Simulation summary

We ran DFT (LDA) on ScCdMgN in P2/m and found that its near-Fermi-level density of states (DOS, window half-width ≈ 0.4 eV) is 0.741 states/eV per atom. When SnPbMgTe₃ in P3m1 (+1.5% strain applied along the [0001] axis) is calculated with DFT-HSE06, the calculated direct gap Eg,dir is 0.981 eV, the energy relative to the unstrained structure is 1.044 meV/atom and the σ (uniaxial, tension positive) is 0.734 GPa. We ran HSE06+D3(BJ) on Ge₃S₄Te₂ in P3m1 ((0001) biaxial strain, ε = +0.5%) and found that its near-Fermi-level density of states (DOS, window half-width ≈ 0.2 eV) is 0.382 states/eV per atom. We ran DFT-PBEsol on Al₂Ba₃O₆ in I4/mmm and found that its formation energy is -2.9 eV atom⁻¹. In the lab, Al2Ba3O6 (Pa-3) shows a formation enthalpy of -845.58 kcal/mol (298 K). When CuHf₃ in P4/mmm is calculated with MS-B86bl, the formation energy is -0.1 eV atom⁻¹. When Ti3Sb in Pm-3n (-1.6% biaxial strain in the (001) plane) is calculated with revTPSS, the near-Fermi-level density of states (DOS, window half-width ≈ 0.2 eV) is 1.633 states/eV per atom. When AlCoRuZr in F4̄3m (at the lattice parameters of ZrRuCoGa) is calculated with r2SCAN-L, the near-Fermi-level density of states (DOS, window half-width ≈ 0.2 eV) is 0.111 states/eV per atom and the largest local spin magnetic moment μ_spin is 0.018 Bohr magnetons. We ran DFT-PBEsol on Li₂GeS₃ in Imm2 and found that its median photon energy of the optical transitions is 6.092 eV and its hole conductivity effective mass (directional harmonic mean) is 1.040 mₑ. When 1T-PtS₂ in P3̄m1 ((101̄0) biaxial strain, ε = +1%) is calculated with r2SCAN+D3(BJ), the cell volume per atom is 19 Å³/atom. In the lab, unstrained PtS2 (P-3m1) shows a volume of 18.26 Å³/atom (diffraction). When Zn₂Ti₆C in Fm3̄m is calculated with BEEF-vdW (remark: doubtful: it includes the strain energy of another functional's geometry), the formation energy is -0.3 eV atom⁻¹. We ran DFT-r2SCAN on HgSn₂SeTe₂ in Imm2 and found that its cell volume per atom is 30 Å³/atom. We ran HSE06+SOC on CaBa₂Sb₂ in P3̄m1 (at the lattice parameters of Ba₂SrSb₂) and found that its calculated direct gap Eg,dir is 0.839 eV. We ran DFT-PBEsol on VWGe4 in C2/m (-2.4% biaxial strain in the (100) plane) and found that its cell volume per atom is 14 Å³/atom. We ran DFT-r2SCAN on HgAuSc in P4/mmm and found that its cell volume per atom is 20 Å³/atom. When ZnCd₅S₂Te₄ in Cm ((001) biaxial strain, ε = +3%) is calculated with DFT-r2SCAN, the cell volume per atom is 32 Å³/atom. We ran DFT-HSE06 on Cu₃Si₂GeP₆ in C2 (remark: doubtful: it includes the strain energy of another functional's geometry) and found that its formation energy is -0.1 eV atom⁻¹. When NbBiO₄ in Cmc2₁ ((001) biaxial strain, ε = -1.5%) is calculated with DFT-PBEsol (remark: doubtful), the me* is 0.74 mₑ. We ran TASK on Pd2Ni3GeSi3 in Amm2 (+3.6% shear strain between [010] and [100]) and found that its near-Fermi-level density of states (DOS, window half-width ≈ 0.2 eV) is 0.311 states/eV per atom. We ran DFT-PBEsol on Ir₂FeHf₃ in P4/mmm ((001) biaxial strain, ε = -2.4%) and found that its cell volume per atom is 16 Å³/atom. When Fe₄S₅ in Cmcm is calculated with DFT-PBEsol, the near-Fermi-level density of states (DOS, window half-width ≈ 0.4 eV) is 0.884 states/eV per atom, the spin polarization ratio near the Fermi energy is -36.55 % and the largest local spin magnetic moment μ_spin is 1.976 Bohr magnetons. We ran r2SCAN+D4 on C11H7N in P21 (+1.5% biaxial strain in the (001) plane) (remark: doubtful: the cell isn't fully relaxed) and found that its hole conductivity effective mass (directional harmonic mean) is 2.953 mₑ, its energy relative to the unstrained structure is 0.268 meV/atom and its average in-plane stress (σxx + σyy)/2 (tensile > 0) is 0.259 GPa. We ran MACE-MPA-0 (machine-learned potential) on AuSnBi in P3m1 and found that its elastic stiffness constant C44 is 9.37 GPa, its Poisson's ratio νH in the Hill approximation is 0.408, its polycrystalline longitudinal sound velocity is 1.888 km/s, its transverse elastic wave velocity in the polycrystal is 0.744 km/s and its elastic-constant Debye temperature TD is 83.24 K. We ran PET-OMat-S (machine-learned potential) on SnRbCsI₆ in P4₂/mmc (remark: doubtful) and found that its relative energy vs. F4̄3m ordering is -0.184 meV/atom. We ran DFT-r2SCAN on SnSc₄GeSe₂ in P2/m and found that its near-Fermi-level density of states (DOS, window half-width ≈ 0.2 eV) is 0.228 states/eV per atom.